triclinic double perovskite strontium magnesium molybdate | DFT (PBEsol) | V/N 12.2 A^3/atom [experiment: volume 12.27 Å³/atom (diffraction)]
tetragonal Ru4Zn3Sn (space group I4/mmm) | SCAN+rVV10 | V/N 13.9 A^3/atom